Computed values

Crystal & Space group & Functional & Average volume per atom [Å^3/atom] & observed \\
\hline
tetragonal Ti$_3$Ni$_{12}$Sn & #123 & r2SCAN & 11.7 & - \\
orthorhombic Sr$_4$N$_2$S & #63 & r2SCAN & 23.2 & - \\
orthorhombic C$_4$H$_4$AgF$_4$N$_2$NbO & #64 & r2SCAN+rVV10 & 11.8 & volume = 12.34 Å³/atom (296 K, diffraction) \\
hexagonal CaMgSn & #189 & r2SCAN & 26.7 & CaMgSn (Pnma): volume = 26.68 Å³/atom (diffraction) \\
triclinic C$_{12}$H$_9$BrN$_2$O$_2$S & #2 & r2SCAN+rVV10 & 10.7 & - \\
tetragonal BaMg$_2$N$_2$ & #139 & r2SCAN & 15.8 & - \\
orthorhombic Sc$_6$Mn$_2$Zn & #71 & r2SCAN & 21.0 & - \\
orthorhombic ScPtAl & #62 & r2SCAN & 17.5 & - \\
rhombohedral RaF$_4$ & #166 & r2SCAN & 15.1 & - \\
tetragonal MnAl & #141 & r2SCAN & 13.9 & - \\
monoclinic Pt$_4$GaBi$_5$ & #12 & r2SCAN & 24.6 & - \\
orthorhombic Ta$_2$CuSi & #38 & r2SCAN & 15.0 & - \\
Na3O(NO2) & I4cm & r2SCAN & 12.9 & - \\
orthorhombic Ni$_2$GeTe & #59 & r2SCAN & 15.9 & - \\
orthorhombic KEr$_2$Cu$_3$Se$_5$ & #63 & r2SCAN & 22.2 & - \\
tetragonal CaLaRh$_2$N$_2$ & #115 & r2SCAN & 17.1 & - \\
orthorhombic Cu$_3$Si & #63 & r2SCAN & 11.6 & - \\
hexagonal Sr$_3$AuGa$_3$Ge$_2$ & #189 & r2SCAN & 23.5 & - \\
tetragonal YRuIrB$_2$ & #119 & r2SCAN & 14.4 & - \\
hexagonal Zr$_3$Co$_2$PtAl$_3$ & #189 & r2SCAN & 16.5 & - \\
cubic Rb$_4$CaCd$_3$Br$_{12}$ & #229 & r2SCAN+rVV10 & 33.3 & - \\
monoclinic K$_3$LaU$_2$Se$_6$ & #12 & r2SCAN+rVV10 & 30.9 & - \\
Cu4(PO4)3 & C2/c & r2SCAN & 11.2 & - \\
monoclinic Ca$_2$NiPaO$_6$ & #12 & r2SCAN+U & 12.9 & - \\